First-principles data

With PET-OMAD-S (machine-learned potential), we obtain for CdHg$_2$S$_2$Se [Cmc2$_1$] a volume of 26.2 Å³/atom.
With r²SCAN+D3(BJ), we obtain for InGaSSe [R3m] a volume of 25.2 Å³/atom.
With HSE06 hybrid DFT, we obtain for D022 TaAl$_3$ [I4/mmm] (under biaxial strain of -0.5% in the (100) plane) a volume of 15.6 Å³/atom. In the lab, unstrained TaAl3 (I4/mmm) shows a volume of 15.75 Å³/atom (293 K, diffraction).
With GGA-PBEsol, we obtain for Sn3P4 [P-43m] a volume of 24.2 Å³/atom.
With r2SCAN meta-GGA, we obtain for Zr$_6$InGa [Pm$\bar{3}$] a volume of 21.7 Å³/atom.
With DFT-LDA, we obtain for GeGaAsS [P3m1] a volume of 22.0 Å³/atom.
Calculations on RuNi$_5$Sn$_2$ [I4/mmm] with DFT-LDA (remark: doubtful) yield a volume of 12.6 Å³/atom.
Calculations on Ga$_4$PAs$_3$ [R3m] with GFN1-xTB (tight binding) yield a volume of 23.6 Å³/atom.